compound, symmetry, method, stiffness matrix element C33 [GPa], stiffness matrix element C44 [GPa], stiffness matrix element C66 [GPa], lab value
CaWO4, I41/a, revPBE, 98.0, 24.3, 28.8, "C33 128 GPa (single crystal, 293 K), C44 34 GPa (single crystal, 293 K), C66 38.7 GPa (tetragonal, single crystal, 298 K)"
B3 aluminum phosphide, -, HSE06, 137, 65.8, 65.8, -
α-Al2O3, R-3c, vdW-DF2, 443, 118, 147, "C33 502 GPa (corundum, single crystal, adiabatic), C44 147 GPa (sapphire, single crystal), C66 168 GPa (corundum, single crystal, adiabatic)"
zincblende boron nitride, -, HSEsol, 851, 491, 491, C44 480 GPa
iridium (Ir), -, PBEsol, 647, 284, 284, "C44 256 GPa (single crystal, 300 K)"
half-Heusler titanium nickel tin, -, r²SCAN0, 268, 80.8, 80.8, -
α-PbAlO(BO3), -, AM05, 132, 81.2, 56.3, -
skutterudite cobalt triarsenide, "Im-3, #204", PBE, 243, 77.1, 77.1, -
NaClO3, P213, BEEF-vdW, 48.4, 12.2, 12.2, "C44 11.6 GPa (cubic, single crystal, 298 K)"
cubic uranium dioxide, -, PBE+D3, 382, 72.2, 72.2, "C44 64.1 GPa (fluorite, single crystal)"
B2 nitinol, "Pm-3m, #221", LDA, 201, 52.2, 52.2, C44 40 GPa (B2)
CsCl-type TiCo, -, r²SCANh, 286, 112, 112, C44 68 GPa (rectangular parallelepiped resonance)
cerium hexaboride (CeB6), "Pm-3m, #221", RPBE, 461, 70.4, 70.4, "C44 81 GPa (single crystal, 200 K, ultrasonic)"
B2 TmCd, -, vdW-DF2, 67.0, 34.9, 34.9, -
B1 sodium bromide, -, rev-vdW-DF2, 47.1, 10.1, 10.1, "C44 9.7 GPa (rock-salt, single crystal, 293 K)"
antifluorite magnesium plumbide, -, PBE0, 79.2, 35.6, 35.6, C44 30.9 GPa
strontium germanate (SrGeO3), "Pm-3m, #221", optB86b-vdW, 306, 148, 148, -
Tb3Fe5O12, Ia-3d, r²SCAN+U, 274, 76.1, 76.1, -
alpha-copper indium diselenide, -, MS2, 78.6, 31.5, 31.1, -
diiron arsenide (Fe2As), "P4/nmm, #129", rVV10, 286, 22.8, 39.6, -
monoclinic CaSi2O5, -, BLYP, 328, 39.0, 88.1, -
Sr(NO3)2, Pa-3, revPBE, 25.6, 8.4, 8.4, "C44 15.9 GPa (293 K, ultrasonic)"
praseodymium aluminate (PrAlO3), "R-3c, #167", r²SCAN+D3, 442, 133, 116, -
TmPO4, I41/amd, r²SCAN+D3, 408, 89.2, 22.6, "C44 67 GPa (zircon, earlier measurement), C66 16 GPa (zircon, earlier measurement)"
α-magnesium bismuthide, -, rev-vdW-DF2, 70.3, 13.8, 14.9, -
mullite-type BiMn2O5, -, PBE, 257, 74.2, 65.1, -
hydroxyl topaz (Al2SiO4(OH)2), "Pnma, #62", vdW-DF2, 262, 97.4, 89.0, -
1T-TiSe2, P-3m1, LAK, 28.4, 6.5, 43.1, "C33 39 GPa (trigonal, single crystal, inelastic neutron scattering), C44 14.3 GPa (trigonal, single crystal, inelastic neutron scattering), C66 39 GPa (trigonal, single crystal, inelastic neutron scattering)"
rutile-type manganese(II) fluoride, -, BEEF-vdW, 146, 27.1, 61.0, "C33 167.6 GPa (rutile, single crystal, resonance frequency), C44 31.85 GPa (rutile, single crystal, 300 K, ultrasonic velocity), C66 72.08 GPa (rutile, single crystal, 300 K, ultrasonic velocity)"
orthorhombic tin selenide, "Pnma, #62", PBEsol, 45.8, 43.9, 17.7, -
hcp cadmium, -, PBE, 40.4, 11.2, 18.2, "C33 49.9 GPa (hcp (Mg type), single crystal), C44 20 GPa (single crystal), C66 36.5 GPa (hexagonal, single crystal)"
Nb2AlC MAX phase, "P63/mmc, #194", B3LYP, 294, 135, 110, -